Computed values

According to DFT-HSE06, triclinic HgZn2Cd2STe4 in P1, triclinic has a computed band gap of 1.36 eV.
According to DFT-r2SCAN, Hf4Pt3Au in Pm has a density of states within about 0.2 eV of the Fermi level of 0.450 states/eV per atom, a shear modulus (Hill average) of 58.66 GPa, a Young's modulus (Hill average) of 158.9 GPa, a Poisson's ratio (Hill average) of 0.354, a longitudinal speed of sound in a polycrystal of 3.983 km/s and a transverse speed of sound in a polycrystal of 1.893 km/s.
According to DFT-PBEsol, orthorhombic CuAg4 in Immm, orthorhombic has a volume of 15.7 Å³/atom.
According to MS0, trigonal CaK2Se2 in P-3m1, trigonal (under biaxial strain of +0.8% in the (10-10) plane) has a volume of 32.3 Å³/atom.
At the DFT-PBEsol level, orthorhombic ScTaO4 in Pnc2, orthorhombic shows a volume of 11.6 Å³/atom.
At the DFT-r2SCAN level, rhombohedral Zr2Mo2CrC5 in R3m, rhombohedral (under uniaxial strain of -2% in the [0001] direction) shows a mean transverse strain of 0.497 %.
At the DFT-r2SCAN level, orthorhombic ordered Cd0.5Hg0.5S in Pmc2_1, orthorhombic shows a computed band gap of 0.70 eV.
According to rev-vdW-DF2, trigonal SnPt2SSe5 in P3m1, trigonal has a computed band gap of 0.00 eV.
At the PET-OMAD-S (machine-learned potential) level, cubic Cu4Cd3SnBi4 in P-43m, cubic shows a volume of 22.4 Å³/atom.
At the PET-MAD-S 1.6 (machine-learned potential) level, orthorhombic Hf2WC2N in Imm2, orthorhombic shows a shear modulus (Hill average) of 135.5 GPa, a Young's modulus (Hill average) of 346.0 GPa, a Poisson's ratio (Hill average) of 0.277, a longitudinal speed of sound in a polycrystal of 5.619 km/s, a transverse speed of sound in a polycrystal of 3.121 km/s and an elastic Debye temperature of 458.2 K.
At the r2SCAN+D3(BJ) level, Mg2Al2Se5 in P-3m1 (+3% shear strain between [1-100] and [0001]) shows an electron effective mass of 0.21 m_e.
Experimentally, unstrained AlBiO3 (perovskite, R3c) has a density of 8.201 g/cm³ (from unit-cell volume). According to DFT-r2SCAN, monoclinic AlBiO3 in C2/m, monoclinic (under biaxial strain of -2% in the (001) plane) has a lattice constant a of 9.470 Å, a lattice constant b of 3.792 Å, a lattice constant c of 6.747 Å, a density of 7.908 g/cm³, a mean distance to the nearest neighbour of 1.947 Å and a shortest distance from Al to its first shell of neighbours of 1.903 Å.
At the r2SCAN+D4 level, tetragonal In2AlP3 in I4/mmm, tetragonal (constrained to the In2AlAs3 lattice) shows a density of states within about 0.2 eV of the Fermi level of 0.481 states/eV per atom.
As measured, unstrained SnSe (orthorhombic distorted rock salt) has a band gap of 0.9 eV (300 K, indirect). According to rev-vdW-DF2, monoclinic SnSe in P2_1/m, monoclinic (under uniaxial strain of -3% in the [100] direction) has a computed band gap of 0.32 eV.
At the DFT-HSE06 level, Si2SO3 in P1 (P1 order with 42% unlike pairs) shows a computed band gap of 5.80 eV.
According to DFT-PBEsol, BaMoO4 in I41/amd has a shear modulus (Hill average) of 15.04 GPa, a Young's modulus (Hill average) of 41.48 GPa, an elastic constant C11 of 100.7 GPa, an elastic constant C12 of 19.68 GPa and an elastic constant C13 of 35.52 GPa.
According to PET-OMat-S (machine-learned potential), tetragonal Cr8N in P4_2/mnm, tetragonal has a bulk modulus of 207 GPa.
According to MACE-MPA-0 (machine-learned potential), Hf4MoWPb2 in P4/mmm (+2% biaxial strain in the (100) plane) has a volume of 21.2 Å³/atom.
According to DFT-HSE06, tetragonal Ti2RuNiBi2 in I-42d, tetragonal (under biaxial strain of +1.6% in the (001) plane) has a strain normal to the (001) plane of -1.333 %.
At the DFT-PBEsol level, rhombohedral Mg5BeSSe5 in R3, rhombohedral shows a hole mass (harmonic mean over directions) of 0.585 m_e, a shear modulus (Hill average) of 17.99 GPa, a Young's modulus (Hill average) of 48.44 GPa, an elastic constant C11 of 80.07 GPa and an elastic constant C12 of 44.11 GPa.
According to vdW-DF2, rhombohedral Mo3Co2Cu3 in R32, rhombohedral (constrained to the Mo3Ir2Cu3 lattice) has a magnetic moment of 0.16 μB/atom.
According to DFT-PBEsol, tetragonal CsRbReO4 in I-4, tetragonal (remark: doubtful: two programs disagree under PBEsol) has a largest spin moment on one atom of 0.557 μB.
Experimentally, TiS2 (C2/m) has a volume of 39.12 Å³/atom (diffraction). At the DFT-PBEsol level, spinel TiS2 shows a volume of 18.5 Å³/atom.
According to BEEF-vdW, CuMoSe4 in P-1 has a formation energy of -0.16 eV/atom.